formula, symmetry, system, functional, remark, result, measured
AlGa3Sb4, "R3m, rhombohedral", "uniaxial ε_[0001] = +2%, ε⊥ = 0", r2SCAN+D3(BJ), -, calculated band gap 0.5 eV, -
CdO, F-43m, -1.5% biaxial strain in the (001) plane, PBEsol0, -, calculated smallest direct gap 1.556 eV, unstrained CdO (Fm-3m): smallest direct gap = 2.2 eV
Cd4SSeTe2, "Pmm2, orthorhombic", -, PBE, without LO-TO splitting, highest zone-center phonon 176 cm-1, -
Al2GaN4Y, "P3m1, trigonal", -, PBE, -, lowest optical phonon at the zone centre (negative if imaginary) 68.40 cm⁻¹; mean electronic relative permittivity 5.955; long-wavelength refractive index (mean over directions) 2.440, -
3R-molybdenum diselenide, "R3m, rhombohedral", (0001) in-plane biaxial strain of -2%, LDA, without LO-TO splitting, highest zone-center phonon 357 cm-1, "MoSe2 (bilayer, P63/mmc): highest zone-centre phonon = 354 cm⁻¹ (few layers, 2 layers, 4 K, near-resonant Raman)"
ZrCoSi2, P4/mmm, -, PET-OMat-S (machine-learned potential), -, formation energy -0.4 eV/atom, -
tantala (Ta2O5), "Cmmm, orthorhombic", -, SevenNet-l3i5 (machine-learned potential), -, volume 14 Å³/atom, Ta2O5 (Pmmm): volume = 12.73 Å³/atom (diffraction)
CdO6Pb5, -, "2D sheet, -0.5% in-plane uniaxial strain perpendicular to the shortest lattice vector", HSE06@PBE, -, ionization potential 5.4 eV, -
C5Si7, "P3m1, trigonal", -, PBEsol, -, calculated band gap 0.0 eV, -
caesium bismuthide (Cs3Bi), "Fm-3m, cubic", -, PBEsol, -, electron effective mass 0.12 m_e, -
HfN6NbZr4, "Cm, monoclinic", (001) in-plane biaxial strain of +1.5%, r2SCAN, -, longest distance from Nb to its first shell of neighbours 2.296 Å; strain normal to the (001) plane -0.906 %, -
WTiO4, Cmmm, "+4.5% uniaxial strain along [100], other dimensions held", PET-OMAD-S (machine-learned potential), -, "energy relative to the unstrained cell 36.14 meV/atom; uniaxial stress, positive in tension 22.82 GPa", -